Calculated properties

According to PET-OMat-S (machine-learned potential), tetragonal HfZr2NbO8 in No. 121 has a volume per atom of 11.3 Å³ per atom.

At the PW91 level, cubic lanthanum aluminium oxide (under uniaxial strain of +1.6% in the [111] direction, other dimensions fixed) shows an energy difference ΔE with respect to the unstrained lattice of 3.259 meV/atom and a uniaxial stress (tension positive) of 6.081 GPa.

According to r2SCAN, half-Heusler DyPtBi has a Θ_D (elastic) of 211.2 K.

According to rigid-ion Morse (force field), hexagonal Zn2Al2O5 in No. 194 (under 12 GPa pressure) has a volume per atom of 9.5 Å³ per atom.

According to PBE, tetragonal NiCuAl2 in No. 123 has a ΔE_f of -0.45 eV atom⁻¹.

At the PBEsol level, triclinic silicon(IV) oxide in No. 1 (-3.6% (001) biaxial strain) shows a volume per atom of 16.4 Å³ per atom. Measurements on unstrained SiO2 (P1) find a volume of 14.74 Å³/atom (diffraction).

According to PBE, monoclinic Sn2PbSiO8 in No. 5 has a CBM effective mass of 0.30 m₀.

According to SevenNet-l3i5 (machine-learned potential), monoclinic HfNbTi2O8 in No. 8 has a volume per atom of 13.5 Å³ per atom.